Relaxed structures from a DFT study of interstitial Ti in HfSiO4 (I41/amd)

They can include metastable forms and reference structures, such as a clean host or a free molecule. Learned potentials proposed many of the starting structures, and made any amorphous part.

A periodic cell (Hf42O168Si42Ti, charge +4), relaxed in r2SCAN:
253
Lattice="-13.1625 0 5.9708 -6.5812 -13.1625 0 3.2906 3.2906 14.927" pbc="T T T"
O -4.493 -8.244 0.327
Si -3.288 -4.912 0.74
O -6.77 -12.857 1.043
O -6.672 -10.186 1.267
O -9.888 -12.746 1.826
O -3.262 -6.126 1.822
O -3.313 -3.705 1.831
Si -6.59 -4.906 2.246
Hf -3.363 -1.648 2.261
O -7.801 -8.084 2.621
O -5.338 -8.045 2.584
O -1.221 -1.714 2.616
O -5.398 -1.632 2.674
Si -6.65 -10.739 2.754
O -11.942 -11.525 3.321
O -5.379 -4.961 3.337
O -7.794 -4.948 3.345
O -7.803 -11.643 3.383
Si -6.553 -8.117 3.637
Hf -9.896 -11.529 3.741
Hf -9.882 -4.936 3.75
Hf -3.29 -4.929 3.737
Si -6.617 -1.644 3.743
O -6.482 -9.726 4.126
O -9.821 -9.454 4.148
O -3.304 -2.862 4.147
O -9.864 -7.012 4.163
O -3.298 -7 4.153
O -9.96 -2.829 4.22
O -3.277 -0.435 4.151
O -13.153 -9.467 4.81
O -13.158 -7.044 4.807
O -6.591 -2.863 4.824
O -0.036 -0.456 4.84
O -6.607 -0.432 4.83
O -6.576 -7.148 4.905
Hf -13.14 -11.519 5.213
Si -9.839 -8.239 5.233
Hf -13.163 -5.016 5.195
Hf -6.58 -4.919 5.231
Si -3.275 -1.652 5.232
Si -9.895 -1.584 5.257
Hf -6.662 -11.665 5.373
O -15.264 -11.465 5.56
O -11.097 -11.531 5.642
O -11.094 -4.959 5.646
O -4.518 -4.945 5.646
O -2.082 -4.935 5.635
O -8.674 -11.522 5.682
O -8.651 -4.944 5.651
O -17.8 -11.682 6.071
O -8.604 -8.28 6.304
O -4.561 -8.255 6.304
O -15.223 -8.227 6.291
O -11.06 -8.244 6.31
O -8.681 -1.664 6.345
O -2.051 -1.664 6.3
O -4.494 -1.642 6.304
O -11.134 -1.413 6.386
Hf -13.412 -1.837 6.566
Si -9.904 -11.53 6.747
Si -16.309 -11.414 6.746
Hf -13.147 -8.247 6.712
Si -9.874 -4.976 6.718
Si -3.294 -4.944 6.724
Hf -6.529 -1.64 6.708
Hf -6.581 -8.124 6.867
O -13.175 -10.317 7.13
O -6.592 -10.283 7.056
O -13.165 -6.18 7.118
O -13.13 -3.753 7.136
O -6.578 -3.694 7.134
O -6.608 0.425 7.138
O -6.588 -6.108 7.162
O -0.019 0.435 7.171
Ti -11.705 0.219 7.581
O -16.327 -10.256 7.842
O -9.894 -10.31 7.81
O -9.853 -6.177 7.806
O -3.307 -6.165 7.803
O -9.899 -3.738 7.791
O -3.289 -3.728 7.802
O -3.294 0.412 7.809
O -9.722 0.451 7.805
Si -13.135 -11.523 8.218
Si -6.594 -11.463 8.216
Hf -9.886 -8.254 8.225
Hf -16.419 -8.156 8.197
Hf -3.277 -8.227 8.231
Si -13.157 -4.985 8.214
Si -6.581 -4.886 8.24
Hf -3.26 -1.662 8.224
Hf -9.663 -1.794 8.293
O -14.372 -8.223 8.622
O -11.945 -8.243 8.622
O -7.717 -1.666 8.648
O -1.197 -1.663 8.619
O -5.322 -1.635 8.624
O -11.93 -1.409 8.646
O -7.791 -8.211 8.661
O -5.367 -8.201 8.667
O -18.441 -11.66 9.008
O -14.343 -11.519 9.318
O -11.929 -11.523 9.294
O -11.936 -4.97 9.282
O -14.377 -4.949 9.284
O -7.809 -4.897 9.3
O -5.366 -4.921 9.31
O -1.227 1.698 9.282
O 1.205 1.701 9.273
Si -13.16 -8.238 9.704
Hf -9.872 -4.993 9.735
Hf -3.29 -4.941 9.712
Si -13.216 -1.65 9.704
Si -6.495 -1.64 9.738
Si 0.014 -1.645 9.705
Hf -3.291 1.632 9.718
Hf -16.323 -11.46 9.783
Si -6.581 -8.211 9.755
O -9.874 -9.453 10.119
O -16.504 -9.427 10.125
O -9.877 -7.03 10.122
O -3.251 -7.02 10.143
O -9.853 -2.863 10.121
O -3.281 -2.871 10.126
O -9.827 -0.429 10.103
O -3.27 -0.438 10.122
O -13.113 -2.88 10.737
O -13.174 -9.453 10.783
O -6.58 -9.433 10.812
O -13.166 -7.021 10.78
O -6.591 -6.993 10.815
O -6.544 -2.855 10.803
O -6.555 -0.416 10.793
O 0.006 -0.42 10.768
Si -16.489 -8.209 11.212
Si -9.884 -8.245 11.204
Si -3.258 -8.232 11.226
Hf -13.166 -4.964 11.19
Hf -6.578 -4.923 11.223
Si -3.282 -1.652 11.204
Si -9.86 -1.633 11.21
Hf -6.547 1.647 11.226
Hf -0.022 1.648 11.19
O -17.699 -11.529 11.559
O -15.257 -11.491 11.625
O -4.503 -4.955 11.623
O -11.09 -4.944 11.603
O -8.662 -4.946 11.611
O -2.066 -4.95 11.614
O -4.508 1.644 11.611
O -2.085 1.647 11.61
O 2.047 1.617 11.576
O -15.269 -8.226 12.283
O -11.103 -8.234 12.272
O -8.668 -8.228 12.284
O -4.498 -8.218 12.293
O -11.094 -1.634 12.26
O -8.648 -1.639 12.285
O -4.5 -1.639 12.285
O -2.068 -1.647 12.284
Si -16.499 -11.511 12.69
Hf -13.171 -8.231 12.676
Hf -6.617 -8.213 12.699
Si -9.878 -4.937 12.692
Si -3.282 -4.947 12.689
Hf -13.149 -1.705 12.723
Hf -0.006 -1.652 12.684
Hf -6.57 -1.641 12.711
Si -3.297 1.653 12.694
O -13.171 -10.301 13.104
O -6.622 -10.294 13.106
O -13.173 -6.163 13.095
O -6.588 -6.147 13.116
O -13.162 -3.739 13.086
O -6.594 -3.713 13.109
O -6.592 0.437 13.103
O -0.058 0.427 13.082
O -16.498 -10.295 13.765
O -9.894 -10.294 13.768
O -3.28 -6.158 13.794
O -9.882 -6.15 13.771
O -9.877 -3.715 13.763
O -3.282 -3.716 13.757
O -9.912 0.431 13.756
O -3.307 0.439 13.774
Hf -9.881 -8.222 14.176
Hf -3.401 -8.212 14.16
Si -13.167 -4.952 14.179
Si -6.591 -4.928 14.189
Hf -9.859 -1.652 14.19
Hf -3.291 -1.614 14.175
Si -6.604 1.648 14.187
Si -0.122 1.639 14.151
O -14.382 -8.236 14.582
O -11.948 -8.228 14.581
O -7.805 -8.217 14.606
O -5.387 -8.213 14.593
O -11.94 -1.659 14.585
O -7.796 -1.625 14.61
O -5.367 -1.627 14.606
O -1.213 -1.641 14.592
O 1.1 1.595 15.233
O -14.381 -4.938 15.259
O -11.952 -4.936 15.258
O -7.8 -4.934 15.274
O -5.369 -4.916 15.258
O -7.822 1.645 15.261
O -5.398 1.647 15.276
O -1.288 1.65 15.27
Si -13.162 -8.23 15.645
Hf -3.294 -4.827 15.619
Si -6.596 -8.226 15.69
Hf -9.878 -4.939 15.667
Si -6.581 -1.63 15.691
Hf -9.888 1.639 15.661
Hf -3.341 1.659 15.677
O -16.425 -9.448 16.115
O -9.876 -9.444 16.083
O -9.86 -7.009 16.081
O -9.868 -2.869 16.083
O -3.3 -2.802 16.057
O -9.878 -0.433 16.085
O -3.301 -0.392 16.111
O -13.169 -9.44 16.741
O -13.159 -7.019 16.737
O -6.544 -7.018 16.777
O -13.16 -2.859 16.756
O -6.593 -2.846 16.771
O -6.579 -0.421 16.79
Si -9.851 -8.226 17.147
Hf -13.165 -4.921 17.152
Hf -6.598 -4.913 17.163
Si -9.874 -1.655 17.161
Hf -6.609 1.638 17.168
O -11.097 -4.965 17.581
O -8.653 -4.952 17.583
O -8.668 1.632 17.572
O -4.553 1.651 17.61
O -11.068 -8.232 18.223
O -11.09 -1.671 18.244
O -15.229 -8.235 18.338
O -8.662 -1.658 18.253
Hf -13.103 -8.216 18.545
Si -9.874 -4.967 18.649
Si -9.902 1.629 18.611
O -13.198 -6.197 19.093
O -13.153 -3.737 19.06
O -6.602 2.918 19.106
O -9.912 0.395 19.7
O -9.94 2.831 19.697
Si -13.155 -4.948 20.141
O -11.936 -1.618 20.565

A periodic cell (Hf42O168Si42Ti, charge +2, atomic moments summing to 1.8 μB), relaxed in r2SCAN:
253
Lattice="-13.1625 0 5.9708 -6.5812 -13.1625 0 3.2906 3.2906 14.927" pbc="T T T"
O -4.506 -8.23 0.34
Si -3.291 -4.92 0.741
O -6.707 -10.243 1.132
O -6.911 -12.684 1.191
O -9.869 -12.725 1.825
O -3.285 -6.133 1.824
O -3.301 -3.706 1.824
Si -6.759 -11.404 2.234
Si -6.583 -4.917 2.247
Hf -3.34 -1.642 2.246
O -5.365 -8.23 2.645
O -1.24 -1.695 2.638
O -7.8 -8.216 2.664
O -5.383 -1.631 2.657
O -11.948 -11.517 3.311
O -7.798 -4.925 3.326
O -5.365 -4.931 3.324
O -7.815 -11.411 3.419
Hf -9.906 -11.504 3.747
Si -6.575 -8.228 3.734
Hf -9.87 -4.942 3.734
Hf -3.293 -4.922 3.736
Si -6.596 -1.644 3.736
O -9.886 -9.444 4.146
O -9.876 -7.01 4.148
O -3.295 -7 4.143
O -3.297 -2.852 4.142
O -3.278 -0.419 4.143
O -9.889 -2.854 4.156
O -13.149 -9.453 4.803
O -6.531 -9.468 4.794
O -13.161 -7.025 4.804
O -6.578 -7.019 4.821
O -6.572 -2.859 4.815
O -6.592 -0.424 4.814
O -0.022 -0.398 4.779
Hf -13.13 -11.514 5.205
Si -9.873 -8.229 5.226
Hf -13.164 -4.98 5.205
Hf -6.575 -4.938 5.228
Si -9.833 -1.641 5.227
Si -3.273 -1.638 5.222
Hf -6.629 -11.512 5.298
O -15.217 -11.414 5.536
O -11.089 -11.522 5.642
O -11.092 -4.944 5.64
O -8.653 -4.943 5.639
O -4.502 -4.935 5.639
O -2.071 -4.929 5.634
O -8.668 -11.522 5.674
O -17.722 -11.646 5.946
O -15.234 -8.222 6.291
O -11.087 -8.235 6.307
O -8.648 -8.245 6.296
O -4.511 -8.211 6.311
O -8.628 -1.7 6.317
O -11.073 -1.6 6.317
O -4.487 -1.635 6.3
O -2.052 -1.643 6.294
Si -9.886 -11.526 6.741
Si -16.275 -11.406 6.72
Hf -13.159 -8.238 6.716
Hf -6.579 -8.213 6.724
Si -9.87 -4.973 6.712
Si -3.285 -4.935 6.719
Hf -13.335 -1.781 6.656
Hf -6.529 -1.653 6.712
O -13.173 -10.312 7.128
O -6.584 -10.307 7.136
O -13.163 -6.175 7.124
O -6.581 -6.151 7.133
O -13.163 -3.761 7.121
O -6.564 -3.72 7.132
O -6.586 0.427 7.13
O 0.005 0.434 7.135
Ti -11.52 0.083 7.451
O -9.882 -10.307 7.808
O -16.328 -10.247 7.824
O -9.868 -6.177 7.797
O -3.287 -6.15 7.802
O -9.87 -3.76 7.804
O -3.281 -3.718 7.797
O -3.293 0.417 7.807
O -9.548 0.473 7.759
Si -13.137 -11.522 8.215
Hf -16.446 -8.174 8.214
Hf -9.873 -8.244 8.21
Hf -3.293 -8.218 8.212
Si -13.162 -4.973 8.213
Si -6.574 -4.936 8.214
Hf -3.258 -1.652 8.216
Si -0.001 1.645 8.228
Hf -9.699 -1.779 8.27
O -14.378 -8.218 8.624
O -11.946 -8.239 8.622
O -7.795 -8.23 8.62
O -5.362 -8.224 8.629
O -7.715 -1.673 8.637
O -11.958 -1.593 8.607
O -5.315 -1.642 8.625
O -1.194 -1.645 8.617
O -18.472 -11.652 8.969
O -14.337 -11.497 9.325
O -11.927 -11.523 9.29
O -14.379 -4.94 9.287
O -11.94 -4.947 9.283
O -7.796 -4.93 9.289
O -5.36 -4.94 9.295
O -1.218 1.642 9.296
O 1.216 1.65 9.298
Hf -16.364 -11.473 9.727
Si -13.161 -8.227 9.702
Si -6.582 -8.225 9.703
Hf -9.865 -4.978 9.716
Hf -3.286 -4.932 9.704
Si -13.197 -1.638 9.699
Si -6.504 -1.647 9.725
Si 0.019 -1.643 9.701
Hf -3.287 1.636 9.713
O -9.871 -9.452 10.118
O -16.468 -9.432 10.126
O -9.874 -7.023 10.115
O -3.26 -7.009 10.134
O -9.835 -2.869 10.125
O -3.275 -2.863 10.118
O -9.852 -0.434 10.076
O -3.271 -0.432 10.122
O -13.162 -9.44 10.786
O -6.583 -9.44 10.784
O -13.161 -7.008 10.779
O -6.585 -7.01 10.785
O -13.14 -2.852 10.768
O -6.543 -2.861 10.795
O -6.55 -0.423 10.786
O 0.015 -0.427 10.779
Hf -13.14 -11.51 11.211
Si -16.46 -8.209 11.202
Si -9.882 -8.238 11.194
Si -3.263 -8.226 11.209
Hf -13.161 -4.941 11.192
Hf -6.575 -4.934 11.2
Si -9.859 -1.63 11.194
Si -3.278 -1.648 11.2
Hf -0.009 1.646 11.197
O -17.681 -11.52 11.542
O -15.253 -11.507 11.604
O -11.084 -4.934 11.599
O -8.654 -4.944 11.604
O -4.503 -4.932 11.61
O -2.068 -4.922 11.603
O -4.506 1.644 11.608
O -2.078 1.649 11.613
O 2.069 1.665 11.614
O -15.241 -8.22 12.274
O -11.097 -8.227 12.271
O -8.667 -8.226 12.273
O -4.497 -8.223 12.278
O -11.087 -1.627 12.252
O -8.645 -1.624 12.27
O -4.496 -1.642 12.28
O -2.065 -1.646 12.281
Si -16.487 -11.511 12.674
Hf -13.167 -8.222 12.68
Hf -6.611 -8.216 12.672
Si -9.87 -4.931 12.685
Si -3.283 -4.918 12.681
Hf -13.15 -1.656 12.691
Hf -6.568 -1.643 12.696
Hf 0 -1.649 12.684
Si -3.295 1.65 12.691
O -13.172 -10.298 13.101
O -6.609 -10.293 13.098
O -13.162 -6.148 13.095
O -6.584 -6.146 13.098
O -13.154 -3.718 13.092
O -6.586 -3.714 13.101
O -6.591 0.435 13.101
O -0.034 0.429 13.09
O -16.489 -10.295 13.755
O -9.893 -10.295 13.764
O -9.878 -6.145 13.764
O -3.277 -6.141 13.757
O -9.87 -3.708 13.756
O -3.285 -3.71 13.771
O -9.902 0.436 13.751
O -3.302 0.434 13.769
Hf -9.884 -8.22 14.17
Hf -3.387 -8.18 14.154
Si -13.159 -4.933 14.176
Si -6.585 -4.929 14.179
Hf -9.861 -1.64 14.177
Hf -3.288 -1.629 14.181
Si -6.6 1.649 14.181
Si -0.076 1.646 14.161
O -14.384 -8.229 14.584
O -11.949 -8.225 14.587
O -7.822 -8.225 14.591
O -5.413 -8.199 14.556
O -11.933 -1.643 14.584
O -7.795 -1.637 14.595
O -5.363 -1.637 14.597
O -1.215 -1.64 14.592
O 1.134 1.622 15.248
O -14.373 -4.933 15.258
O -11.945 -4.932 15.258
O -7.798 -4.933 15.26
O -5.367 -4.917 15.259
O -7.815 1.648 15.261
O -5.388 1.649 15.266
O -1.266 1.656 15.259
Si -13.167 -8.227 15.654
Si -6.611 -8.219 15.667
Hf -9.871 -4.929 15.665
Hf -3.298 -4.88 15.669
Si -6.58 -1.64 15.676
Hf -9.88 1.65 15.671
Hf -3.322 1.652 15.671
O -16.428 -9.442 16.099
O -9.873 -9.443 16.074
O -9.863 -7.003 16.073
O -9.868 -2.856 16.079
O -3.291 -2.84 16.091
O -9.869 -0.419 16.086
O -3.296 -0.414 16.093
O -13.171 -9.438 16.748
O -13.165 -7.017 16.746
O -13.152 -2.859 16.75
O -6.575 -7.01 16.753
O -6.581 -2.854 16.758
O -6.586 -0.424 16.759
Si -9.861 -8.223 17.139
Hf -13.165 -4.923 17.155
Hf -6.585 -4.926 17.164
Si -9.87 -1.642 17.16
Hf -6.592 1.637 17.163
O -11.096 -4.952 17.58
O -8.657 -4.936 17.57
O -4.527 1.649 17.59
O -8.653 1.661 17.599
O -11.079 -8.23 18.207
O -11.086 -1.655 18.242
O -8.657 -1.644 18.247
O -15.231 -8.235 18.31
Hf -13.12 -8.222 18.585
Si -9.871 -4.948 18.648
Si -9.879 1.66 18.66
O -13.211 -6.179 19.087
O -13.164 -3.729 19.063
O -6.557 2.891 19.105
O -9.907 0.419 19.727
O -9.887 2.856 19.777
Si -13.169 -4.939 20.147
O -11.944 -1.636 20.561

A periodic cell (Hf42O168Si42Ti, atomic moments summing to 1.7 μB), relaxed in r2SCAN:
253
Lattice="-13.1625 0 5.9708 -6.5812 -13.1625 0 3.2906 3.2906 14.927" pbc="T T T"
O -4.506 -8.219 0.338
Si -3.291 -4.923 0.744
O -6.661 -10.249 1.138
O -6.985 -12.682 1.19
O -9.887 -12.717 1.828
O -3.286 -6.139 1.825
O -3.304 -3.712 1.828
Si -6.737 -11.426 2.234
Si -6.582 -4.922 2.243
Hf -3.307 -1.637 2.23
O -5.364 -8.218 2.648
O -7.799 -8.215 2.66
O -1.245 -1.695 2.672
O -5.372 -1.633 2.652
O -11.954 -11.509 3.314
O -7.798 -4.93 3.321
O -5.365 -4.934 3.322
O -7.84 -11.406 3.396
Hf -9.9 -11.508 3.746
Si -6.576 -8.222 3.732
Hf -9.872 -4.939 3.732
Hf -3.289 -4.923 3.734
Si -6.584 -1.641 3.735
O -9.888 -9.44 4.144
O -9.873 -7.012 4.145
O -3.292 -7.003 4.149
O -9.874 -2.866 4.131
O -3.304 -2.857 4.149
O -3.29 -0.42 4.147
O -13.147 -9.441 4.806
O -6.548 -9.448 4.804
O -13.161 -7.012 4.808
O -6.579 -7.01 4.816
O -6.567 -2.86 4.81
O -6.581 -0.422 4.812
O -0.02 -0.42 4.794
Hf -13.134 -11.512 5.209
Hf -6.597 -11.52 5.248
Si -9.873 -8.228 5.226
Hf -13.162 -4.943 5.226
Hf -6.58 -4.931 5.229
Si -9.852 -1.661 5.221
Si -3.287 -1.64 5.224
O -11.081 -11.512 5.642
O -15.192 -11.409 5.562
O -11.084 -4.951 5.631
O -8.653 -4.944 5.637
O -4.504 -4.938 5.639
O -2.073 -4.933 5.639
O -8.654 -11.521 5.664
O -17.645 -11.574 5.771
O -15.234 -8.22 6.297
O -11.088 -8.233 6.306
O -8.65 -8.24 6.297
O -4.508 -8.216 6.31
O -11.086 -1.672 6.283
O -8.627 -1.696 6.286
O -4.499 -1.637 6.306
O -2.065 -1.644 6.299
Si -9.87 -11.521 6.732
Si -16.297 -11.426 6.723
Hf -13.16 -8.23 6.718
Hf -6.579 -8.221 6.718
Si -9.871 -4.963 6.716
Si -3.288 -4.936 6.719
Hf -13.252 -1.703 6.697
Hf -6.564 -1.645 6.728
O -13.161 -10.3 7.133
O -6.577 -10.3 7.13
O -13.162 -6.18 7.135
O -6.581 -6.154 7.134
O -13.16 -3.769 7.114
O -6.564 -3.723 7.129
O -6.566 0.438 7.128
O 0.006 0.43 7.128
Ti -11.518 0.128 7.456
O -16.374 -10.25 7.821
O -9.873 -10.304 7.805
O -9.87 -6.183 7.789
O -3.289 -6.152 7.801
O -9.873 -3.771 7.813
O -3.283 -3.72 7.798
O -3.288 0.424 7.805
O -9.473 0.48 7.767
Si -13.141 -11.515 8.216
Hf -16.448 -8.192 8.22
Hf -9.873 -8.234 8.213
Hf -3.291 -8.222 8.213
Si -13.162 -4.961 8.211
Si -6.576 -4.936 8.212
Hf -9.782 -1.704 8.231
Hf -3.27 -1.649 8.21
Si 0.002 1.646 8.21
O -14.377 -8.221 8.63
O -11.943 -8.236 8.629
O -7.796 -8.23 8.62
O -5.361 -8.224 8.627
O -11.948 -1.666 8.641
O -7.714 -1.654 8.62
O -5.315 -1.643 8.636
O -1.202 -1.645 8.619
O -18.548 -11.581 9.149
O -14.33 -11.473 9.332
O -11.923 -11.52 9.289
O -11.948 -4.953 9.295
O -14.379 -4.941 9.29
O -7.791 -4.938 9.293
O -5.359 -4.937 9.291
O -1.214 1.646 9.288
O 1.216 1.649 9.288
Hf -16.4 -11.507 9.703
Si -13.159 -8.226 9.707
Si -6.581 -8.224 9.701
Hf -9.87 -4.943 9.699
Hf -3.289 -4.933 9.703
Si -13.181 -1.66 9.706
Si -6.528 -1.643 9.715
Si 0.012 -1.645 9.701
Hf -3.285 1.641 9.711
O -16.461 -9.438 10.125
O -9.871 -9.446 10.12
O -9.872 -7.013 10.115
O -3.276 -7.01 10.128
O -9.842 -2.877 10.144
O -3.273 -2.863 10.12
O -9.847 -0.423 10.114
O -3.271 -0.429 10.122
O -13.153 -9.438 10.793
O -6.582 -9.441 10.779
O -13.164 -7.01 10.787
O -6.581 -7.009 10.782
O -13.157 -2.865 10.795
O -6.552 -2.859 10.793
O -6.555 -0.424 10.791
O 0.008 -0.428 10.778
Hf -13.149 -11.512 11.203
Si -16.456 -8.219 11.2
Si -9.879 -8.227 11.195
Si -3.276 -8.227 11.208
Hf -13.161 -4.94 11.195
Hf -6.582 -4.93 11.194
Si -9.86 -1.639 11.195
Si -3.28 -1.646 11.198
Hf -0.004 1.647 11.195
O -17.675 -11.52 11.572
O -15.241 -11.51 11.609
O -11.088 -4.938 11.609
O -8.653 -4.941 11.609
O -4.505 -4.933 11.608
O -2.074 -4.928 11.605
O -4.506 1.647 11.609
O -2.077 1.65 11.609
O 2.068 1.655 11.6
O -15.239 -8.222 12.278
O -11.094 -8.221 12.275
O -8.664 -8.222 12.274
O -4.506 -8.223 12.275
O -11.083 -1.635 12.269
O -8.647 -1.635 12.281
O -4.496 -1.642 12.278
O -2.067 -1.644 12.28
Si -16.471 -11.513 12.676
Hf -13.166 -8.223 12.686
Hf -6.598 -8.218 12.68
Si -9.871 -4.933 12.686
Si -3.288 -4.929 12.686
Hf -13.155 -1.649 12.686
Hf -6.573 -1.642 12.69
Hf 0.003 -1.642 12.688
Si -3.293 1.65 12.689
O -13.167 -10.298 13.106
O -6.605 -10.293 13.092
O -13.164 -6.151 13.103
O -6.592 -6.141 13.093
O -13.157 -3.718 13.105
O -6.584 -3.712 13.1
O -6.586 0.433 13.105
O -0.026 0.432 13.09
O -16.471 -10.297 13.759
O -9.89 -10.295 13.763
O -9.876 -6.148 13.767
O -3.284 -6.147 13.761
O -9.872 -3.713 13.762
O -3.288 -3.712 13.766
O -9.884 0.436 13.759
O -3.302 0.433 13.766
Hf -9.881 -8.222 14.174
Hf -3.344 -8.217 14.183
Si -13.161 -4.935 14.183
Si -6.585 -4.928 14.178
Hf -9.864 -1.641 14.178
Hf -3.288 -1.634 14.181
Si -6.592 1.648 14.184
Si -0.052 1.65 14.167
O -14.382 -8.229 14.594
O -11.952 -8.224 14.596
O -7.823 -8.224 14.594
O -5.415 -8.177 14.551
O -11.936 -1.644 14.59
O -7.796 -1.642 14.595
O -5.362 -1.641 14.593
O -1.218 -1.639 14.595
O -1.265 1.654 15.247
O -14.377 -4.937 15.262
O -11.945 -4.936 15.262
O -7.8 -4.931 15.257
O -5.368 -4.921 15.256
O -7.81 1.649 15.261
O -5.379 1.649 15.266
O 1.133 1.64 15.264
Si -13.168 -8.226 15.673
Si -6.604 -8.216 15.667
Hf -9.872 -4.93 15.667
Hf -3.294 -4.901 15.664
Si -6.579 -1.643 15.672
Hf -9.878 1.648 15.674
Hf -3.31 1.652 15.677
O -16.443 -9.439 16.093
O -9.877 -9.439 16.079
O -9.871 -7.002 16.08
O -9.871 -2.859 16.082
O -3.291 -2.846 16.088
O -9.87 -0.423 16.085
O -3.295 -0.418 16.09
O -6.585 -7.002 16.748
O -6.583 -0.425 16.749
O -13.17 -9.442 16.755
O -13.169 -7.01 16.754
O -13.158 -2.861 16.751
O -6.58 -2.858 16.754
Si -9.874 -8.222 17.151
Hf -13.165 -4.931 17.164
Hf -6.582 -4.93 17.163
Si -9.871 -1.643 17.162
Hf -6.587 1.642 17.17
O -11.091 -4.94 17.581
O -8.656 -4.929 17.572
O -4.515 1.649 17.586
O -8.658 1.656 17.585
O -11.091 -8.229 18.22
O -11.089 -1.653 18.239
O -8.655 -1.646 18.241
O -15.233 -8.233 18.282
Hf -13.148 -8.229 18.637
Si -9.87 -4.934 18.654
Si -9.883 1.651 18.657
O -13.192 -6.157 19.078
O -13.165 -3.72 19.067
O -6.561 2.87 19.09
O -9.903 0.413 19.708
O -9.898 2.867 19.739
Si -13.167 -4.932 20.151
O -11.95 -1.643 20.559
